The point defect Se_P in Al₈PAs₇ (space group R3) (1 in 4) was studied in r2SCAN, where its a equals 9.837 Å, its cell length c equals 12.05 Å, its average bond length at the dopant site (4 nearest neighbors) equals 2.578 Å and its ΔV/V (per-atom volumes) equals 0.795 %.
Within HSE06, the point defect Te_V in zircon-type VScO₄ (space group I4₁/amd) (1 in 8) is found to have an a of 6.785 Å, a cell length c of 6.190 Å, an average bond length at the dopant site (4 nearest neighbors) of 1.894 Å and a ΔV/V (per-atom volumes) of 1.819 %.
CdZn6Se3Te4 (space group Cm) was studied in r2SCAN, where its a equals 7.324 Å, its lattice constant b equals 4.228 Å and its cell length c equals 24.41 Å.
YPd2Ga (space group Pnma) was studied in r2SCAN, where its a equals 7.399 Å, its lattice constant b equals 7.067 Å, its cell length c equals 5.571 Å, its density equals 8.470 g/cm³, its average nearest-neighbor distance equals 2.645 Å and its closest atom–atom distance equals 2.529 Å.
The point defect S_Cl (site 1 of 2) in Li₆NCl₃ (space group P3̄m1) (1 in 12) was studied in r2SCAN, where its a equals 3.627 Å, its cell length c equals 12.26 Å, its average bond length at the dopant site (6 nearest neighbors) equals 2.350 Å and its ΔV/V (per-atom volumes) equals -0.537 %.
Within HSE06, NiBi₂Ba₂Te₂O₁₂ (space group R3̄) is found to have an a of 5.639 Å, a cell length c of 28.14 Å, a density of 7.706 g/cm³, an average nearest-neighbor distance of 2.052 Å and an average distance from Ba to its 12 nearest neighbors of 2.940 Å.
BiRh₂La₅ (space group Fmmm) was studied in r2SCAN (remark: doubtful: the k-mesh, or the interpolation on it, may be too coarse), where its a equals 11.52 Å and its lattice constant b equals 11.67 Å.
Within r2SCAN, HgAl₅Nb₆Hf₃ (space group Amm2) (middle pair) is found to have an a of 10.43 Å, a lattice constant b of 10.23 Å, a cell length c of 10.24 Å and a minimum Hg–Hg separation of 3.115 Å.
Within r2SCAN, the point defect Cu_Ni in BiNiTe (space group Pmn2₁) (1 in 8) is found to have an a of 4.019 Å, a lattice constant b of 5.430 Å, a cell length c of 6.488 Å, an average bond length at the dopant site (6 nearest neighbors) of 2.723 Å and a ΔV/V (per-atom volumes) of 1.091 %.
The point defect Cu_Zn in ZnAg₄ (space group C2/m) (1 in 7) was studied in r2SCAN, where its a equals 4.868 Å, its lattice constant b equals 14.59 Å, its cell length c equals 2.903 Å, its average bond length at the dopant site (12 nearest neighbors) equals 2.817 Å and its ΔV/V (per-atom volumes) equals -0.335 %.
The point defect Ca_Pt in In₂Pt₃ (space group P6₃/mmc) (1 in 24) was studied in r2SCAN, where its a equals 5.615 Å, its cell length c equals 14.20 Å, its average bond length at the dopant site (11 nearest neighbors) equals 3.029 Å and its ΔV/V (per-atom volumes) equals 2.526 %.
The point defect Ge_Sb (6-fold site) in V₃CaSb₄ (space group Fmmm) (1 in 16) was studied in r2SCAN, where its a equals 5.591 Å, its lattice constant b equals 9.748 Å, its cell length c equals 23.98 Å, its average bond length at the dopant site (6 nearest neighbors) equals 2.599 Å and its ΔV/V (per-atom volumes) equals -0.817 %.
Within HSE06, MgS (space group P4₂/mnm) is found to have an a of 6.828 Å and a cell length c of 4.054 Å.
Within HSE06, In2Ga3N5 (space group Imm2) is found to have an a of 3.302 Å, a lattice constant b of 16.55 Å and a cell length c of 4.712 Å.
Within r2SCAN, Mo₂WNb (space group F4̄3m) is found to have an a of 6.375 Å.
TaNa₂RbSe₄ (space group I4̄2m) was studied in HSE06, where its a equals 7.569 Å, its cell length c equals 9.069 Å, its density equals 4.016 g/cm³, its average nearest-neighbor distance equals 2.683 Å and its closest atom–atom distance equals 2.400 Å.
Within r2SCAN, Sn₂Si₅CGe₆ (space group P1) is found to have an a of 5.548 Å, a lattice constant b of 6.727 Å and a cell length c of 8.770 Å.
The point defect Ge_Sn in stannite-type SnCoCu₂Se₄ (1 in 4) was studied in r2SCAN, where its a equals 5.631 Å, its cell length c equals 11.24 Å, its average bond length at the dopant site (4 nearest neighbors) equals 2.441 Å and its ΔV/V (per-atom volumes) equals -1.445 %.
Within r2SCAN, the point defect Cd_Al (site 2 of 4) in Al₄GaBP₆ (space group P1) (1 in 8) is found to have an a of 3.699 Å, a lattice constant b of 6.224 Å, a cell length c of 10.14 Å, an average bond length at the dopant site (4 nearest neighbors) of 2.528 Å and a ΔV/V (per-atom volumes) of 1.342 %.
The point defect Te_Se in Pd₂Se₃ (space group R3̄c) (1 in 24) was studied in r2SCAN, where its a equals 6.502 Å, its cell length c equals 16.90 Å, its average bond length at the dopant site (4 nearest neighbors) equals 2.645 Å and its ΔV/V (per-atom volumes) equals 0.906 %.
Within r2SCAN, Al₂Ga₁₂CN₁₃ (space group C2) is found to have an a of 4.472 Å, a lattice constant b of 31.70 Å and a cell length c of 4.475 Å.
Sn substituting for Zn in InGaZnO4 (space group R3m) (1 in 4) was studied in HSE06, where its a equals 3.330 Å, its cell length c equals 26.48 Å, its average bond length at the dopant site (4 nearest neighbors) equals 2.219 Å and its ΔV/V (per-atom volumes) equals 3.897 %.
Within HSE06, Ti substituting for Mg in Mg2PN3 (space group Cmc21) (1 in 12) is found to have an a of 9.745 Å, a lattice constant b of 5.664 Å, a cell length c of 4.701 Å, an average bond length at the dopant site (4 nearest neighbors) of 2.164 Å and a ΔV/V (per-atom volumes) of 0.614 %.
Within HSE06, Zn₄Cd₃MgO₈ (space group Pm) is found to have an a of 5.891 Å, a lattice constant b of 3.372 Å and a cell length c of 10.83 Å.
The point defect Sn_In (12-fold site) in In₂PdSc (space group C2/m) (1 in 16) was studied in r2SCAN, where its a equals 6.394 Å, its lattice constant b equals 6.402 Å, its cell length c equals 8.533 Å, its average bond length at the dopant site (12 nearest neighbors) equals 3.204 Å and its ΔV/V (per-atom volumes) equals 0.142 %.
NiC₂N₂S₂ (space group C2/m) was studied in r2SCAN+rVV10, where its a equals 10.39 Å, its lattice constant b equals 3.610 Å and its cell length c equals 6.058 Å. In the lab, NiC2N2S2 (C2/m) shows a = 10.507, b = 3.619, c = 6.163 Å (1.5 K, neutron powder diffraction, on the paper's own axes).
Within r2SCAN, Mo substituting for Ti (8-fold site) in Ti5Rh3 (space group P63/mcm) (1 in 20) is found to have an a of 7.574 Å, a cell length c of 5.048 Å, an average bond length at the dopant site (8 nearest neighbors) of 2.616 Å and a ΔV/V (per-atom volumes) of 0.126 %.
Y2RuNi3P4 (space group P-4m2) was studied in r2SCAN, where its a equals 3.974 Å and its cell length c equals 9.193 Å.
VTiCSi (space group Pmm2) was studied in r2SCAN, where its a equals 2.895 Å, its lattice constant b equals 5.541 Å and its cell length c equals 6.306 Å.
Within r2SCAN, Au substituting for Pt in PtCuAl6 (space group Pmmm) (16.7% Au) (remark: doubtful: the k-mesh, or the interpolation on it, may be too coarse) is found to have an a of 2.795 Å and a lattice constant b of 5.604 Å.
Al₂Ag₂La (space group I4/mmm) was studied in r2SCAN, where its a equals 4.533 Å and its cell length c equals 10.47 Å.
The point defect Ga_Zn (site 5 of 5) in Zn₅CdSe₄Te₂ (space group Cm) (1 in 15) was studied in r2SCAN, where its a equals 15.49 Å, its lattice constant b equals 4.181 Å, its cell length c equals 9.944 Å, its average bond length at the dopant site (4 nearest neighbors) equals 2.591 Å and its ΔV/V (per-atom volumes) equals 1.040 %.